compound & space group & case & functional & result & experiment \\
\hline
δ′-NbN & P6$_{3}$/mmc, no. 194 & P63/mmc before relaxation & DFT (PBE) & total DOS at the Fermi energy 0.198 states/eV per atom; mean magnitude of the group velocity on the Fermi surface 4.546 10⁵ m/s & - \\
spinel MgAl$_{2}$S$_{4}$ & - & - & HSE03 & theoretical band gap E$_{g}$ 3.3 eV & MgAl2S4 (Pnma): band gap = 4.33 eV (single crystal, 13 K, optical absorption) \\
Bi1 Sb1 Se2 Te1 & - & isolated sheet, biaxial strain ε$_{∥}$ = +0.75% & HSE06@PBE & electron affinity χ 4.5 eV & - \\
rhombohedral Ni1 Ti1 & R$\bar{3}$m, no. 166 & pressure: 9 GPa & WC & N(E) within ~0.2 eV of E$_{F}$ 1.147 states/eV per atom; mean magnitude of the group velocity on the Fermi surface 3.155 10⁵ m/s & - \\